In the lab, HgTe (F-43m) at ambient pressure shows a volume of 34.01 Å³/atom (diffraction). We ran DFT (r2SCAN) on HgTe in F-43m (at 4 GPa) and found that its volume is 33 Å3/atom.